Simulation summary

ZnWN2 (P63mc) was studied in PBEsol, where its ΔHf equals -0.45 eV/atom.
Within mBEEF, pyrophanite (manganese(II) titanate) is found to have a magnetic moment of 0.00 μB/atom.
In the lab, LaLuO3 (Pnma) shows an optical gap of 5.6 eV (at an unstated temperature, on a single crystal). LaLuO₃ (lanthanum lutetium oxide) (Pnma) (+1% axial strain in the [100] direction) was studied in r2SCAN, where its theoretical E_gap equals 4.64 eV.
ZrPd (P4/nmm) was studied in HSE06, where its volume per atom equals 18.7 Å³ per atom.
KLaTi2O6 (C2/m) was studied in MACE-MPA-0 (machine-learned potential), where its wavenumber of the lowest-lying optical phonon at the Brillouin zone centre (negative if imaginary) equals 15.87 cm^-1.
Within LDA, LiLu₂NbO₆ (R3) (using the LiSc₂NbO₆ cell parameters) is found to have a theoretical E_gap of 3.74 eV.
Within PBEsol, NbAl3 (Pm-3m) is found to have an electron-phonon coupling parameter of 0.868 and an electronic MFP λe (T = 300 K) of 3.628 nm.
PbSnSSe (C2/m) was studied in SevenNet-0 (machine-learned potential), where its volume per atom equals 27.5 Å³ per atom.